Calculated properties

Stillinger-Weber (force field) run on ordered Cd₀.₅Zn₀.₅S in R3m finished: mean atomic volume = 22.2 A^3/atom
rev-vdW-DF2 run on Sn₂WMoSe₈ in Imm2, uniaxial [001] strain of -2.4% finished: mean atomic volume = 22.8 A^3/atom
DFT (PBEsol) run on Ca₂Sn₂Se₃Te₃ in Cm finished: mean atomic volume = 29.5 A^3/atom
DFT (PBEsol) run on In₂GaAlAs₄ in R3m finished: mean atomic volume = 25.5 A^3/atom
SevenNet-l3i5 (machine-learned potential) run on SrCaCu2S4 in P4/mmm finished: mean atomic volume = 20.5 A^3/atom
DFT (LDA) run on Al3AsSb2 in P3m1 finished: mean atomic volume = 26.3 A^3/atom
DFT (PBEsol) run on BaSrTi2O6 in Pm, +1.5% uniaxial strain along [010] finished: mean atomic volume = 12.4 A^3/atom
DFT (PBE) run on Y₄Fe₂CoIn₁₆ in P4/mmm finished: mean atomic volume = 23.2 A^3/atom
DFT (LDA) run on PbSi₅C₅Sn in P3m1, at 1 GPa finished: mean atomic volume = 13.0 A^3/atom
DFT (PBEsol) run on CdMnTe₂ in Cm, +0.75% isotropic strain within the (001) plane finished: mean atomic volume = 32.0 A^3/atom
PET-OMat-S (machine-learned potential) run on HfTi₂NiSi₄ in Pm, at 20 GPa finished: mean atomic volume = 13.3 A^3/atom
SevenNet-0 (machine-learned potential) run on Sn₂CGe in R3m, -1% isotropic strain within the (10-10) plane finished: mean atomic volume = 21.4 A^3/atom
DFT (PBEsol) run on Al₃InB₂N₆ in P1 finished: mean atomic volume = 9.3 A^3/atom
DFT (PBE) run on HfTaSi₂ in Pmm2, at 2.5 GPa finished: mean atomic volume = 16.4 A^3/atom
PET-OMat-S (machine-learned potential) run on PbSi₂ in C2/m, +0.8% isotropic strain within the (001) plane finished: mean atomic volume = 26.6 A^3/atom
PET-OMAD-S (machine-learned potential) run on hexagonal CuSe, at 9 GPa finished: mean atomic volume = 17.6 A^3/atom [measured: CuSe (P63/mmc) at ambient pressure: volume 19.31 Å³/atom (diffraction)]
SevenNet-0 (machine-learned potential) run on Mg2CdZnTe4 in P3m1, P3m1 order with 10% unlike pairs finished: mean atomic volume = 33.7 A^3/atom
DFT (PBEsol) run on Cd2MgF6 in P-3m1 finished: mean atomic volume = 12.1 A^3/atom
DFT (PBEsol) run on Pb2ZrNbO6 in P4/mmm, +3% uniaxial strain along [001] finished: mean atomic volume = 13.8 A^3/atom
PET-OMat-S (machine-learned potential) run on AgIn₂ in I4/mmm, starting from orthorhombic Fmmm finished: mean atomic volume = 23.6 A^3/atom [measured: AgIn2 (I4/mcm): volume 22.17 Å³/atom (diffraction)]
DFT (PBEsol) run on ordered In₀.₅Ga₀.₅N in P3m1, uniaxial [0001] strain of +1.2% finished: mean atomic volume = 13.5 A^3/atom
DFT (PBE) run on hcp Co in P63/mmc finished: mean atomic volume = 10.9 A^3/atom [measured: volume 11.08 Å³/atom (diffraction)]
DFT (r2SCAN) run on L12 ScAl₃ in Pm-3m finished: mean atomic volume = 17.1 A^3/atom
PBE+D3(BJ) run on ZnNSe₃ in C2/m finished: mean atomic volume = 19.5 A^3/atom
DFT (PBEsol) run on CoCu₂ in I4/mmm finished: mean atomic volume = 11.0 A^3/atom
PBE+D4 run on ordered In₀.₅Al₀.₅Sb in I-42d finished: mean atomic volume = 32.0 A^3/atom
MACE-MPA-0 (machine-learned potential) run on rock-salt SrO finished: mean atomic volume = 17.6 A^3/atom [measured: volume 14.99 Å³/atom (diffraction)]
DFT (PBEsol) run on wurtzite GaP, -0.8% isotropic strain within the (10-10) plane finished: mean atomic volume = 20.4 A^3/atom [measured: unstrained GaP (F-43m): volume 20.24 Å³/atom (diffraction)]
PET-OMAD-S+D3(BJ) (machine-learned potential) run on CaMgCl4 in C2/m, +1% uniaxial strain along [010] finished: mean atomic volume = 23.4 A^3/atom
PBE+D3(BJ) run on MoReTe4 in P-6m2 finished: mean atomic volume = 24.2 A^3/atom
DFT (PBE) run on HfWN₂ in P-6m2 finished: mean atomic volume = 11.0 A^3/atom
MEAM (force field) run on Zr₂Ag in I4/mmm, at 4.5 GPa (remark: doubtful: it relaxed to a cell whose proportions differ from the given one's by over 8%) finished: mean atomic volume = 20.4 A^3/atom [measured: Zr2Ag (I4/mmm) at ambient pressure: volume 21.08 Å³/atom (diffraction)]